Sb2S3, sheet, +0.8% uniaxial strain along a shortest lattice vector by PBE+D4 => theoretical lowest direct bandgap 1.024 eV
AgNbO3 in C2/m by HSE06@PBE => theoretical lowest direct bandgap 2.904 eV [lab value: AgNbO3 (Pbcm): band gap = 2.8 eV (polycrystal, UV-vis absorption)]
CuPt-type InAlP2 by GGA-PBE => theoretical lowest direct bandgap 1.421 eV [lab value: Al0.5In0.5P (alloy, F-43m): smallest direct gap = 2.69 eV (film, 5 K)]
BaPbZr2O6 in Pmm2 by r²SCAN => theoretical lowest direct bandgap 4.126 eV
AlGaO3 in Cm by HSEsol => theoretical lowest direct bandgap 4.846 eV [lab value: AlGaO3 (alloy, R-3c): band gap = 6.45 eV (film, XPS energy-loss onset)]
WMoS4 in P-6m2, +2% biaxial strain parallel to (0001), zero out-of-plane strain by mBJ => theoretical lowest direct bandgap 1.321 eV [lab value: unstrained WMoS4 (alloy, P63/mmc): smallest direct gap = 1.92 eV (80 K, reflectance)]
B3SbAs2 in Imm2 by PBE0@PBE => theoretical lowest direct bandgap 2.696 eV
cubic ZrO2 in Fm-3m by GW (G0W0@PBE) => theoretical lowest direct bandgap 5.113 eV [lab value: ZrO2 (monoclinic, P21/c): smallest direct gap = 5.3 eV (electron energy loss spectroscopy)]
wurtzite BeS in P63mc by GW (G0W0@PBE) => theoretical lowest direct bandgap 6.626 eV
ZnTlAlO4 in R3m by LDA (VWN) => theoretical lowest direct bandgap 0.859 eV
Sb4Al2P3As3 in P3m1 by PBEsol0 => theoretical lowest direct bandgap 1.271 eV
InAlO3 in R3m, -1.5% biaxial strain in the (10-10) plane by LDA => theoretical lowest direct bandgap 2.274 eV
beta-NaFeO2-type ZnGeN2 by r²SCAN+SOC => theoretical lowest direct bandgap 2.296 eV [lab value: band gap = 3.42 eV (powder)]
rhombohedral KNbO3, ε_biax = -1% in the (0001) plane by GGA-PBEsol => theoretical lowest direct bandgap 2.633 eV
Na2CdSnS4 in I-42m by HSE06@PBE => theoretical lowest direct bandgap 3.119 eV
Li4ClI3 in Cm, pressure: 0.5 GPa by HSE06@PBE => theoretical lowest direct bandgap 5.157 eV
AlCl3 in C2/m by GW (G0W0@PBE) => theoretical lowest direct bandgap 7.942 eV
HfSn2GeO8 in P2/m by LDA => theoretical lowest direct bandgap 1.111 eV
Al5P2As3 in Imm2 by rSCAN => theoretical lowest direct bandgap 1.668 eV
PbTiO3 in R32 by revPBE => theoretical lowest direct bandgap 0.668 eV
Li2PdH4 in I4/mmm by r²SCAN => theoretical lowest direct bandgap 2.390 eV
Au2PbS3 in Cc, on the lattice of Au2SnS3 by HSE06@PBE => theoretical lowest direct bandgap 1.019 eV
GeSi2O6 in C222, ε_biax = +1.6% in the (010) plane by HSE06@PBE => theoretical lowest direct bandgap 6.316 eV
CsAu3Se2 in P-3m1, -2.25% biaxial strain parallel to (10-10), zero out-of-plane strain by GW (G0W0@PBE) => theoretical lowest direct bandgap 2.050 eV